First-principles data

Q: What does r2SCAN meta-GGA give for Y5MnSi3 (space group #57)?
A: The volume is 23.2 Å³ per atom.

Task: estimate the r2SCAN meta-GGA result for Ti2PtB2 (space group #65).
Answer: volume 11.3 Å³ per atom

Task: estimate the r2SCAN+rVV10 result for SrMgSbCl (space group R-3m).
Answer: volume 29.3 Å³ per atom

Task: estimate the r2SCAN meta-GGA result for TiWN2 (space group P63/mmc).
Answer: volume 9.9 Å³ per atom

Task: estimate the HSE06+D3 result for AuGaO2 (space group #166).
Answer: volume 11.7 Å³ per atom

Q: What does r2SCAN+rVV10 give for Sc3ZrN4 (space group #65)?
A: The volume is 11.5 Å³ per atom.

Q: What does HSE06 hybrid DFT give for Li4CaLa2Al2N6 (space group #12)?
A: The volume is 12.7 Å³ per atom.

Task: estimate the r2SCAN meta-GGA result for Ti3CuO (space group #63).
Answer: volume 13.0 Å³ per atom

Task: estimate the r2SCAN+rVV10 result for Cs4Li3TaAs4 (space group #121).
Answer: volume 29.1 Å³ per atom

Q: What does r2SCAN+rVV10 give for TlGeCl3 (space group #7)?
A: The volume is 28.4 Å³ per atom.

Q: What does r2SCAN+rVV10 give for Sn2AsTe (space group #166)?
A: The volume is 28.3 Å³ per atom.

Task: estimate the r2SCAN meta-GGA result for LiLu15Ti7WO40 (space group #1).
Answer: volume 13.9 Å³ per atom

Q: What does r2SCAN meta-GGA give for Sc3Hf2TiC4 (space group C2/m)?
A: The volume is 14.9 Å³ per atom.

Q: What does r2SCAN+U give for CuScTi12O26 (space group #12)?
A: The volume is 11.5 Å³ per atom.

Task: estimate the r2SCAN+rVV10 result for Ti2SnO6 (space group #141).
Answer: volume 12.1 Å³ per atom

Task: estimate the r2SCAN+rVV10 result for GaSbO4 (space group P21/c).
Answer: volume 10.7 Å³ per atom

Task: estimate the r2SCAN meta-GGA result for CuNiTe (space group #129).
Answer: volume 15.9 Å³ per atom

Q: What does r2SCAN meta-GGA give for Ti2Mo3CoAl2 (space group #12)?
A: The volume is 14.9 Å³ per atom.

Task: estimate the r2SCAN meta-GGA result for CdAl3PbAs5 (space group #160).
Answer: volume 25.6 Å³ per atom

Task: estimate the r2SCAN meta-GGA result for AgNi2O4 (space group #10).
Answer: volume 11.9 Å³ per atom

Q: What does r2SCAN meta-GGA give for Ti6NiPd (space group #99)?
A: The volume is 15.8 Å³ per atom.

Q: What does r2SCAN meta-GGA give for Mn7C3 (space group #62)?
A: The volume is 10.2 Å³ per atom.
Experiment gives it a volume of 9.47 Å³/atom (diffraction).

Q: What does r2SCAN meta-GGA give for AlNbO3 (space group Cm)?
A: The volume is 10.5 Å³ per atom.

Task: estimate the r2SCAN+rVV10 result for La6PtBr10 (space group #2).
Answer: volume 33.2 Å³ per atom